Computed values

r²SCAN0 gives M-fergusonite lutetium orthoniobate a calculated width of the largest electronic gap close to EF of 6.386 eV and a calculated E_gap (HOMO-LUMO) of 6.386 eV.
HSE06 gives the neutral point defect As_i in SrSbAsO6 [P312, No. 149] (27-atom cell) a calculated width of the largest electronic gap close to EF of 1.597 eV, a calculated E_gap (HOMO-LUMO) of 1.597 eV, a total spin moment per cell of 1 Bohr magnetons and a maximum local spin moment of 0.146 Bohr magnetons.
HSE06 gives the neutral point defect Rb_i in Rb2NiBr4Cl2 [I4/mmm, No. 139] (36-atom cell) (remark: doubtful: a missing or small moment may come from starting with too little spin, or none) a calculated width of the largest electronic gap close to EF of 0.414 eV and a calculated E_gap (HOMO-LUMO) of 0.000 eV.
HSE06 gives the point defect Ga_B in copper(I) tetracyanoborate (CuBC4N4) [P-43m, No. 215] (1 in 4) a calculated width of the largest electronic gap close to EF of 4.696 eV and a calculated E_gap (HOMO-LUMO) of 4.696 eV.
HSE06 gives the point defect Ni_Ge in phenacite-type germanium(IV) nitride (8.33% Ni) (remark: doubtful) a calculated width of the largest electronic gap close to EF of 1.089 eV.
HSE06 predicts that Pb substituting for Bi in Ce3Pt3Bi4 [I-43d] (1 in 16) has a calculated width of the largest electronic gap close to EF of 0.570 eV and a calculated E_gap (HOMO-LUMO) of 0.000 eV. In the lab, undoped Ce3Pt3Bi4 (Y3Au3Sb4 type, I-43d) shows a band gap of 0.01 eV (small hybridization gap).
DD-RSH-CAM predicts that Ga4Al2P5As [P3m1, No. 156] has a calculated width of the largest electronic gap close to EF of 2.084 eV and a calculated E_gap (HOMO-LUMO) of 2.084 eV.
DD-r²SCANH gives Ga5AlN6 [C222, No. 21] a calculated width of the largest electronic gap close to EF of 3.989 eV and a calculated E_gap (HOMO-LUMO) of 3.989 eV.
HSE06 predicts that ordered In0.5Ga0.5P0.125Sb0.875 [Pm, No. 6] has a calculated width of the largest electronic gap close to EF of 0.370 eV and a calculated E_gap (HOMO-LUMO) of 0.370 eV.
HISS+SOC predicts that Ba substituting for Ca in CaZr2TeO8 [Cmmm] (1 in 4) has a calculated width of the largest electronic gap close to EF of 4.832 eV and a calculated E_gap (HOMO-LUMO) of 4.832 eV.
HISS+SOC predicts that a neutral Bi-on-In antisite (site 3 of 3) in BiIn3Sb2Te9 [P1] (30-atom cell) has a calculated width of the largest electronic gap close to EF of 0.327 eV and a calculated E_gap (HOMO-LUMO) of 0.327 eV.
GGA-PBEsol gives the point defect Te_S (site 1 of 2) in scandium sesquisulfide (Sc2S3) [Fddd, No. 70] (1 in 24) a calculated width of the largest electronic gap close to EF of 0.582 eV and a calculated E_gap (HOMO-LUMO) of 0.582 eV. As measured, undoped Sc2S3 (Fddd) has a band gap of 2.8 eV.
N12 gives the neutral point defect Vac_Sr (next to 4 S and 2 Se) in ordered SrS0.2Se0.8 [I4/mmm, No. 139] (30-atom cell) (remark: doubtful: the moment doesn't fit the electron count, so bands are partly filled on this k-mesh) a calculated width of the largest electronic gap close to EF of 2.217 eV and a calculated E_gap (HOMO-LUMO) of 0.000 eV.
vdW-DF3-opt2 gives tin(IV) sulfide (SnS2) [I4_1/amd, No. 141] a calculated width of the largest electronic gap close to EF of 0.897 eV and a calculated E_gap (HOMO-LUMO) of 0.897 eV. Experiment gives SnS2 (P-3m1) a band gap of 2.22 eV (single crystal, n-type, grown by chlorine vapor transport).
HSEsol predicts that Ba3Sc4O9 [R-3m, No. 166] has a calculated width of the largest electronic gap close to EF of 4.870 eV and a calculated E_gap (HOMO-LUMO) of 4.870 eV.
GLLB-SC gives Se substituting for Te (site 4 of 4) in Cd5STe4 [Cm] (1 in 12) a calculated width of the largest electronic gap close to EF of 1.239 eV and a calculated E_gap (HOMO-LUMO) of 1.239 eV.
DD-RSH-CAM predicts that the neutral point defect Vac_S (next to 2 Cd and 4 Mg) in ordered Mg0.5Cd0.5S0.75Se0.25 [Cmmm, No. 65] (32-atom cell) has a calculated width of the largest electronic gap close to EF of 1.742 eV and a calculated E_gap (HOMO-LUMO) of 1.742 eV.
HSE06 gives double perovskite Ba2MgUO6 a calculated width of the largest electronic gap close to EF of 3.973 eV and a calculated E_gap (HOMO-LUMO) of 3.973 eV.
DD-r²SCANH gives CuAlSeTe [I2_12_12_1, No. 24] a calculated width of the largest electronic gap close to EF of 1.991 eV and a calculated E_gap (HOMO-LUMO) of 1.991 eV.
PBEsol0 predicts that the neutral point defect Kr_i in K2ZnO2 [Ibam, No. 72] (30-atom cell) has a calculated width of the largest electronic gap close to EF of 4.423 eV and a calculated E_gap (HOMO-LUMO) of 4.423 eV.
HSE06 predicts that the point defect Se_S (site 2 of 3) in silver tetrathiophosphate (Ag3PS4) [Pmn2_1, No. 31] (1 in 16) has a calculated width of the largest electronic gap close to EF of 2.191 eV and a calculated E_gap (HOMO-LUMO) of 2.191 eV. Measurements on undoped Ag3PS4 (Pmn21) find a band gap of 2.43 eV (powder, diffuse reflectance).
r²SCAN+D3(BJ) gives the neutral point defect Vac_N (site 2 of 7) in YSc5InN7 [Cm, No. 8] (28-atom cell) a calculated width of the largest electronic gap close to EF of 0.563 eV and a calculated E_gap (HOMO-LUMO) of 0.000 eV.
HSE06 gives the point defect Al_Sn (next to 2 Ge and 2 Si) in Sn2GeSi9 [P1, No. 1] (1 in 4) a calculated width of the largest electronic gap close to EF of 0.278 eV and a calculated E_gap (HOMO-LUMO) of 0.000 eV.
r²SCAN predicts that Cu3Nb2O8 [P-1, No. 2] (remark: not the ground state) has a calculated width of the largest electronic gap close to EF of 1.111 eV and a calculated E_gap (HOMO-LUMO) of 0.717 eV. Experimentally, Cu3Nb2O8 (P-1) has a band gap of 2.5 eV (film, 145 nm, 295 K, UV-vis absorption edge).